| Formula | Space group | Functional | Mean atomic volume [Å³/atom] | experiment |
|---|---|---|---|---|
| CsPO3 (cesium metaphosphate) | No. 62 | r2SCAN+rVV10 | 19.0 | - |
| TlCr3O8 | No. 12 | r2SCAN+U | 15.2 | - |
| KLi2Fe6Ge4 | No. 191 | r2SCAN | 15.7 | - |
| ZrSeCl | No. 2 | r2SCAN+rVV10 | 24.9 | - |
| Fe2CoPt | P4/mmm | r2SCAN+rVV10 | 12.6 | - |
| Ac3Cu3Sb4 | No. 220 | r2SCAN | 26.2 | - |
| U2Ni2Bi | No. 127 | r2SCAN | 20.6 | - |
| fluorite-type lead(II) fluoride | - | r2SCAN+rVV10 | 17.1 | volume 17.46 Å³/atom (diffraction) |
| Mg38O38S3 | No. 3 | r2SCAN+rVV10 | 9.9 | - |
| Th2Ni17-type Lu2Co17 | - | r2SCAN | 12.3 | - |
| BaSiF6 (barium fluorosilicate) | No. 166 | PBE | 13.7 | volume 13.08 Å³/atom (diffraction) |
| Ti6CoSb | No. 200 | r2SCAN | 16.3 | - |
| CoHfO3 | R-3 | r2SCAN+U | 11.6 | - |
| Ti2CBr2 | No. 164 | r2SCAN+rVV10 | 17.1 | - |
| Ba3NiSb6 | C2/m | r2SCAN | 34.1 | - |
| GdHTe | No. 194 | r2SCAN | 20.2 | - |
| SrSO3 (strontium sulfite) | No. 11 | PBE | 14.8 | - |
| KLaNbMoO6 | No. 194 | r2SCAN | 13.0 | - |
| Li2Fe4O7 | No. 1 | r2SCAN+U | 9.7 | - |
| CsInSn2Br6 | No. 31 | r2SCAN+rVV10 | 35.7 | - |
| HfNiP | Pnma | PBE | 14.0 | - |
| Li5Ag5Cu2Se6 | No. 5 | r2SCAN | 19.1 | - |
| double perovskite lanthanum nickel manganite | No. 14 | r2SCAN+U | 11.7 | - |
| EuGa2Se4 | No. 66 | r2SCAN | 26.6 | EuGa2Se4 (Fddd): volume 26.18 Å³/atom (diffraction) |